PET-OMat-S (machine-learned potential) gives SrBe2P2 (space group I4/mmm) a V/N of 16.8 Å^3/atom. OFR2 predicts that Pb6HfO8 (space group Fm-3m) has a V/N of 17.7 Å^3/atom. SevenNet-l3i5+D3(BJ) (machine-learned potential) gives AsNO (space group Cc) a V/N of 14.9 Å^3/atom. HSE06 hybrid DFT gives Ca3Cd2Cu2As4 (space group P-3m1) (-1.5% biaxial strain in the (11-20) plane) a V/N of 21.5 Å^3/atom. r2SCAN+rVV10 gives In2GeCl2Br2 (space group Immm) a V/N of 29.1 Å^3/atom. r2SCAN+SOC gives CsMg4PAs2 (space group P4/mmm) (+2% biaxial strain in the (100) plane) a V/N of 27.3 Å^3/atom. r2SCAN+SOC predicts that Sn2PbSi5 (space group P-42m) (-2.25% uniaxial strain along [001]) has a V/N of 25.5 Å^3/atom. PET-MAD-S 1.6 (machine-learned potential) gives MgLiTe2 (space group Amm2) a V/N of 28.5 Å^3/atom. PET-OMat-S (machine-learned potential) predicts that Pt4AgTiCu4 (space group Pmmm) (at 10 GPa) has a V/N of 13.6 Å^3/atom. r2SCAN meta-GGA gives Rb2SeCl4IBr (space group I4mm) a V/N of 32.0 Å^3/atom. DFT (PBEsol) gives CaCu4P2 (space group R-3m) (+1% biaxial strain in the (0001) plane) a V/N of 14.5 Å^3/atom. HSE06 hybrid DFT predicts that hexagonal zirconium monoxide has a V/N of 12.7 Å^3/atom. When ZrO (Fm-3m) is measured, the volume is 12.33 Å³/atom (diffraction).